DFT results

rocksalt lead(II) selenide (space group No. 225) by GGA-PBEsol → V/N 28.5 A^3/atom [experimental value: volume = 28.45 Å³/atom (120 K, diffraction)]
Cu3AuSc4 (space group No. 123) by GGA-PBEsol → V/N 17.2 A^3/atom